With r2SCAN+rVV10, we obtain for PbZn₃₁Te₃₂ (P-4m2) a volume of 28.6 Å3/atom.

With r2SCAN, we obtain for the (111) surface of ZnAl3SnN5 (I-4) (remark: may be polar) a specific surface energy of 2.37 J m-2.

Calculations on the (100) surface of ReSeS (F-43m) with r2SCAN+rVV10 yield a specific surface energy of 0.91 J m-2.

Calculations on LiCu₃Ti₂O₆ (C2/m) with r2SCAN yield a volume of 11.0 Å3/atom.

Calculations on spinel zinc gallium oxide with HSEsol yield a computed energy band gap of 4.50 eV.

With r2SCAN, we obtain for α-Cs2MoO4 (Pnma) a volume of 23.2 Å3/atom. In experiments on it, the volume is 23.15 Å³/atom (diffraction).

With r2SCAN, we obtain for Cr2WO6 (P-31m) a total magnetic moment per atom of 0.00 Bohr magnetons per atom.

Calculations on the (001) facet of NaNbSiSb (P4/nmm) with r2SCAN+rVV10 yield a specific surface energy of 0.21 J m-2.

Calculations on LaCu3SeS2 (Pnma) with HSE06+D3 yield a computed smallest valence-to-conduction band separation at the same k-point of 1.88 eV, a computed energy gap including spin-orbit interaction of 1.78 eV, a crystallographic density Dx of 6.46 g cm⁻³ and an energy above the lowest-energy combination of other phases of 24 meV per atom.

Calculations on Hf4TaIr2Cu3Al2Sn3 (C2) with HSE06 yield a computed energy band gap of 0.57 eV.

With r2SCAN, we obtain for the (11-2) surface of Fe7Ga3 (C2/m) a specific surface energy of 1.80 J m-2.

Calculations on interstitial hydrogen (Hᵢ) in Hf₂N₂S (P-3m1) with the study of a defect (r2SCAN+rVV10, against HSE06's band edges) yield an E_form (mid-gap Fermi level, growth conditions favoring the defect) of 1.43 eV.

Calculations on In2W2N3 (P-6m2) with r2SCAN+rVV10 yield a shear modulus G of 96 GPa and an E-modulus of 244 GPa.

With HSE06, as a correction to r2SCAN+rVV10, we obtain for the (001) facet of BiSbTe₃ (P2/m) an E_vac − E_VBM (HSE06) of 4.86 eV and a depth of the HSE06 conduction band edge below the vacuum level at the most stable surface of 4.38 eV.

With HSE06, we obtain for Al2TeSe2 (Cc) a computed energy band gap of 1.88 eV.

Calculations on LaTi₃NbN₅ (Pmmn) with r2SCAN yield a formation energy from the elements of -1.64 eV/atom.